ordered W0.5Mo0.5SeTe [P3m1] was studied in PBE+D3(BJ), where its lattice constant a equals 3.387 Å, its lattice constant c equals 13.20 Å, its density equals 8.773 g/cm³, its mean distance to the nearest neighbour equals 2.600 Å, its shortest distance from Se to its first shell of neighbours equals 2.539 Å and its longest distance from Se to its first shell of neighbours equals 2.547 Å.
Within DFT (PBEsol), Ni2MnGa [Fm-3m] is found to have a lattice constant a of 5.711 Å, a density of 8.630 g/cm³, a mean distance to the nearest neighbour of 2.473 Å, a shortest distance from Ga to its first shell of neighbours of 2.473 Å and a longest distance from Ga to its first shell of neighbours of 2.473 Å. As measured, it has a = 5.822 Å (L2_1, single crystal) and a density of 8.09 g/cm³ (L21, powder, X-ray density from cell 5.835 A, X-ray diffraction).
NaInTe2 [I4/mcm] was studied in DFT (r2SCAN), where its lattice constant a equals 8.381 Å, its lattice constant c equals 7.250 Å, its density equals 5.126 g/cm³, its mean distance to the nearest neighbour equals 3.011 Å, its shortest distance from Na to its first shell of neighbours equals 3.563 Å and its longest distance from Na to its first shell of neighbours equals 3.625 Å. Experiment gives it a = 8.33 Å.
Within DFT (r2SCAN), Sc4O3S3 [P2/m] (at 16 GPa) (remark: doubtful: the cell's symmetry or starting geometry may have kept it from a lower structure) is found to have a lattice constant a of 5.994 Å, a lattice constant b of 3.237 Å, a lattice constant c of 7.163 Å, a density of 3.951 g/cm³, a mean distance to the nearest neighbour of 2.184 Å and a shortest distance from O to its first shell of neighbours of 2.023 Å.